First-principles data

crystal	space group	system	method	remark	result	experimental value
L12 NbRu3	Pm-3m	Mn substituting for Nb, 1 in 8	HSE06	doubtful: it includes the strain energy of another functional's geometry	substitutional energy 1.62 eV	-
Ti2IrSi2	P4/mbm	Co substituting for Ir, 1 in 8	HSE06	-	substitutional energy 1.69 eV	-
argutite (germanium dioxide)	-	B_Ge, 6.25% B-doped	r2SCAN+D3(BJ)	-	theoretical largest gap near E_F 2.475 eV; theoretical energy gap between occupied and unoccupied states 0.092 eV	undoped GeO2 (rutile, P42/mnm): band gap = 4.6 eV (single crystal, spectroscopic ellipsometry)
tetragonal TiSnO₃	-	Al_Sn, 1/8 substitution	PBEsol	doubtful	M_tot per cell 0.106 μ_B; maximum local spin moment 0.011 μ_B	-
(112̄0) CdNa₄As₂ surface	R3̄m, rhombohedral	7.7 Å thick film	HISS	-	ionization potential 4.05 eV	-
Cu₄Ge₂SeS₅	P1, triclinic	-	HSE06	-	CBM effective mass 0.18 m₀	-
Ni₂RuCoSi₂	Pmn2₁, orthorhombic	-	r2SCAN	-	magnetic moment per atom 0.31 Bohr magnetons per atom	-
SnIn₂O₅	Cmcm, orthorhombic	Ga_In, 1/8 substitution	r2SCAN	-	substitutional energy -0.25 eV	-